First-principles data

formula	symmetry	case	theory	remark	result	lab value
rhombohedral BiSbO3	R-3, No. 148	-	DFT (PBEsol)	-	electron band mass 0.75 mₑ	-
tetragonal PtCu	P4mm, No. 99	-4.5% [100] uniaxial strain	MEAM (force field)	-	average volume per atom 13.4 Å^3/atom	-
β′-AgZn	Pm-3m	-	r2SCAN meta-GGA	-	average volume per atom 15.6 Å^3/atom	volume = 15.72 Å³/atom (diffraction)
trigonal WHf3Se5Te3	P3m1, No. 156	-	rVV10	-	density ρ 7.822 g/cm3; mean NN distance 2.755 angstrom; unit cell dimension a 3.688 angstrom; c 26.97 angstrom; Hf-site bond length averaged over the 6 nearest neighbours 2.778 angstrom	-
trigonal Sn3TiS4Se4	P3m1, No. 156	-	r2SCAN0	-	computed lowest direct band-gap energy E_dir 1.944 eV	-
rock-salt HfN	Fm-3m, No. 225	-	r2SCAN meta-GGA	doubtful	mean NN distance 2.256 angstrom	-
Hf2S3O	P21	-1.6% biaxial strain in the (100) plane	DFT (PBE)	-	ΔE vs. the undeformed cell 4.157 meV/atom; direction-averaged in-plane stress σ_ip (positive for tension) -2.148 GPa	-
AlB2-type TiB2	P6/mmm	-3% biaxial strain in the (11-20) plane, other dimensions held	SevenNet-0 (machine-learned potential)	without LO-TO splitting	highest optical phonon frequency at Γ 952 cm-1	-
rhombohedral Cd2SSe	R3m, No. 160	-	PW91	-	bulk elastic modulus 51 GPa	-
Hf6BSnSi	P-6	on the lattice of Ti6BSnSi	BLYP	-	DOS near E_F (about ±0.2 eV) 0.585 states/eV per atom	-
trigonal Zn8S5Se3	P3m1, No. 156	-	DFT (PBEsol)	-	harmonic average of the effective mass of holes over crystal directions 0.346 mₑ	-
GaAlPSb	P3m1	+3% biaxial strain in the (0001) plane	PBE+D3(BJ)	-	ΔE vs. the undeformed cell 17.43 meV/atom; direction-averaged in-plane stress σ_ip (positive for tension) 3.625 GPa	-
orthorhombic Fe2Al	Cmmm, No. 65	-	DFT (PBEsol)	-	net magnetic moment μ 0.00 μB/atom	-
BiBr3	P6322	-4.5% biaxial strain in the (0001) plane	rev-vdW-DF2	-	computed lowest direct band-gap energy E_dir 2.085 eV	-
orthorhombic Pb2BiNbO6	Amm2, No. 38	-2% equibiaxial strain in (010)	mBJ	-	electron band mass 0.88 mₑ	-
tetragonal RuPt	P4/mmm, No. 123	-1.6% equibiaxial strain in (001)	r2SCAN meta-GGA	-	unit cell dimension a 2.671 angstrom; c 3.975 angstrom; density ρ 17.34 g/cm3; mean NN distance 2.671 angstrom; minimum distance from Pt to its nearest neighbors 2.671 angstrom; maximum first-shell bond length around platinum 2.742 angstrom	-
orthorhombic Zr3N2O3	Cmcm, No. 63	-0.5% [001] uniaxial strain	PET-OMAD-S (machine-learned potential)	-	ΔE vs. the undeformed cell 0.254 meV/atom; uniaxial stress (tension positive) -1.196 GPa	-
NaI	Fm-3m	+2.4% biaxial strain in the (001) plane, other dimensions held	DFT-LDA	-	computed lowest direct band-gap energy E_dir 3.699 eV	unstrained NaI (Fm-3m): band gap = 5.9 eV (300 K, Tl-activated scintillator)
trigonal LuScO3	P3m1, No. 156	-	LAK	without LO-TO splitting	highest optical phonon frequency at Γ 561 cm-1	-
trigonal VCo2Si6	P-3m1, No. 164	-	DFT (PBE)	doubtful: it includes the strain energy of another functional's geometry	heat of formation -0.31 eV per atom	-
monoclinic Ru3Ga2Sb2	C2/m, No. 12	-	PET-OMat-S (machine-learned potential)	-	Hill-averaged shear modulus G_H 37.61 GPa; Young's modulus (Voigt–Reuss–Hill average) 100.4 GPa	-
rhombohedral MgZn4O5	R3m, No. 160	+3% biaxial strain parallel to (0001), zero out-of-plane strain	DFT (PBEsol)	-	electron band mass 0.17 mₑ	-
orthorhombic WMoO6	Imma, No. 74	+1% biaxial strain parallel to (100), zero out-of-plane strain	DFT (PBEsol)	-	ΔE vs. the undeformed cell 2.829 meV/atom; direction-averaged in-plane stress σ_ip (positive for tension) 3.876 GPa	-
GeC	P3m1	-1.5% biaxial strain in the (0001) plane	MACE-MPA-0 (machine-learned potential)	-	ΔE vs. the undeformed cell 7.482 meV/atom; direction-averaged in-plane stress σ_ip (positive for tension) -6.476 GPa	-